1. face-centered cubic rhenium: r2SCAN cell volume per atom 15 Å^3/atom [measured: Re (P63/mmc): volume 14.71 Å³/atom (diffraction)]